1. AuSi$_4$P$_2$ (space group C2/m): optB88-vdW calculated band gap 0.00 eV
2. Nb2Re2S5Te3 (space group P3m1), -1% biaxial strain in the (0001) plane: DFT-LDA calculated band gap 0.00 eV
3. BaInAlF$_6$ (space group P312): rMS-RPBEl (remark: doubtful: it relaxed to a cell whose proportions differ from the given one's by over 8%) volume 20.8 Å³ per atom
4. Ru2Cu7Al3 (space group I-4m2), +3% biaxial strain in the (001) plane: PET-OMat-S (machine-learned potential) energy relative to the unstrained cell 1.983 meV/atom, mean in-plane stress, positive in tension 1.021 GPa
5. KScS$_2$ (space group C2): PET-MAD-S 1.6 (machine-learned potential) shear modulus (Hill average) 6.01 GPa, Young's modulus (Hill average) 15.26 GPa, Poisson's ratio (Hill average) 0.271, longitudinal speed of sound in a polycrystal 3.306 km/s, transverse speed of sound in a polycrystal 1.853 km/s, elastic Debye temperature 187.4 K
6. Bi$_2$Au$_2$Sn (space group P3m1): DFT (PBEsol) (remark: doubtful: it relaxed to a cell whose proportions differ from the given one's by over 8%) formation energy 0.01 eV per atom
7. BaAg$_2$As$_2$ (space group I4/mmm), at 4 GPa: TM volume 21.5 Å³ per atom; vs measured: BaAg2As2 (I4/mmm) at ambient pressure: volume = 23.02 Å³/atom (295 K, diffraction)
8. Y$_2$CoPd$_3$ (space group R$\bar{3}$m): hybrid DFT (HSE06) (remark: doubtful: it includes the strain energy of another functional's geometry) formation energy -0.77 eV per atom
9. CaLaPd$_2$As$_2$ (space group P$\bar{3}$m1): MS-PBEl volume 22.0 Å³ per atom
10. MoCr$_3$Al$_2$C$_2$ (space group P3m1), (10$\bar{1}$0)-plane biaxial strain: +1%, cell clamped out of plane: HSEsol density of states within about 0.2 eV of the Fermi level 0.343 states/eV per atom, energy relative to the unstrained cell 3.765 meV/atom, mean in-plane stress, positive in tension 5.393 GPa
11. Y$_3$SiC (space group Pm$\bar{3}$m): PET-OMat-S (machine-learned potential) bulk modulus 84 GPa
12. C$_9$H$_{11}$NO$_3$ (space group P1): DFT-LDA calculated band gap 3.42 eV
13. MnS$_2$ (space group R$\bar{3}$m): TM density of states within about 0.2 eV of the Fermi level 0.243 states/eV per atom, spin polarisation near the Fermi level -14.18 %, largest spin moment on one atom 2.852 μB; vs measured: MnS2 (Pa-3): ordered moment = 5 μB (for Mn, 4.2 K)
14. AgZnGaS3 (space group Cm), +2% biaxial strain in the (001) plane, other dimensions held: mBJ (remark: doubtful) hole mass (harmonic mean over directions) 1.577 m_e
15. Cs$_2$CaSnO$_4$ (space group P2/m): DFT (r2SCAN) formation energy -2.01 eV per atom
16. Rh6NiPt (space group Cmmm): DFT (r2SCAN) density of states within about 0.2 eV of the Fermi level 1.268 states/eV per atom, spin polarisation near the Fermi level -4.13 %, largest spin moment on one atom 1.001 μB
17. Cs$_2$Na$_2$HfS$_4$ (space group C222): DFT (PBEsol) hole mass (harmonic mean over directions) 1.712 m_e
18. Mo$_3$Co$_3$Cu (space group R3m): EAM (force field) volume 13.9 Å³ per atom
19. V$_4$Ru$_8$Ga$_3$Si (space group Pmmm): DFT (PBEsol) volume 13.1 Å³ per atom
20. AgAuZnSiS$_4$ (space group I$\bar{4}$), (001)-plane biaxial strain: -1%: DFT (PBEsol) (remark: doubtful) hole mass (harmonic mean over directions) 0.897 m_e
21. inverse Heusler Mn2CoGe (space group F-43m), -2.25% biaxial strain in the (001) plane: PBEsol+SOC magnetic moment 0.75 μB per atom; vs measured: unstrained Mn2CoGe (F-43m): saturation moment per atom = 0.7475 μB (polycrystal, 5 K, SQUID)
22. Ni5Sn2 (space group P4/mmm): hybrid DFT (HSE06) calculated band gap 0.00 eV
23. VFe6Ir (space group P4/mmm): OFR2 (remark: doubtful: it includes the strain energy of another functional's geometry) formation energy -0.09 eV per atom
24. RbAgSiCl$_6$ (space group P312), at 4 GPa: hybrid DFT (HSE06) onset of strong absorption (10 per μm) 6.598 eV, reflectance at 589 nm 7.630 %, refractive index at 589 nm 1.763, extinction coefficient at 589 nm 0.000, refractive index at 193 nm 2.126, extinction coefficient at 193 nm 0.088
25. Na3ReO4 (space group Imm2): HSEsol calculated band gap 3.13 eV
26. La6TiNbBi10 (space group P-31m), -1% biaxial strain in the (0001) plane: DFT (r2SCAN) volume 29.8 Å³ per atom
27. Cs$_2$AuBi (space group Cmcm), (001)-plane biaxial strain: +1.5%: hybrid DFT (HSE06) volume 46.0 Å³ per atom
28. Ir2Ni (space group Pnma): vdW-DF2 density of states within about 0.4 eV of the Fermi level 1.368 states/eV per atom
29. Co$_3$Cu$_2$Pd$_2$Ni (space group P$\bar{4}$m2): DFT (PBEsol) volume 11.8 Å³ per atom
30. anti-Ruddlesden–Popper Ca4As2O (space group I4/mmm): evGW0@r2SCAN calculated smallest direct gap 2.941 eV
31. La$_6$Al$_2$NO (space group Fm$\bar{3}$m), (110)-plane biaxial strain: -3%: revTPSS calculated band gap 0.00 eV
32. La$_4$Zn$_4$Mg$_3$In (space group Pm): HISS density of states within about 0.4 eV of the Fermi level 0.602 states/eV per atom